Computed values

## InGa₃P₂Sb₂ (No. 115), (001)-plane biaxial strain: -3%
r²SCAN results
remark: without LO-TO splitting
top optical phonon: 345 cm-1

## LaAuCu₄ (No. 216)
vdW-DF3-opt1 results
volume: 15 Å³/atom

## Hf2PdSi2 (Immm)
r²SCAN results
remark: without LO-TO splitting
top optical phonon: 461 cm-1

## strontium nitride bromide (No. 166)
GGA-PBEsol results
lattice constant a: 3.892 Å
lattice constant c: 21.83 Å
density: 4.681 g/cm³
mean distance to the nearest neighbour: 2.764 Å
mean distance from Sr to its 3 nearest neighbours: 2.611 Å
measured: a = 3.932, c = 21.838 Å (diffraction)